1. monoclinic O3PbRu (space group P21/m, no. 11), at 4 GPa: MACE-MPA-0+D3(BJ) (machine-learned potential) (remark: doubtful: it relaxed to a cell whose proportions differ from the given one's by over 8%) cell volume per atom 13 Å3/atom
2. naphthalene (C10H8): PBEsol+D3(BJ) (remark: doubtful: it includes the strain energy of another functional's geometry) heat of formation 0.0 eV atom⁻¹ [expt.: formation enthalpy = 78.53 kJ/mol (298.15 K, combustion calorimetry)]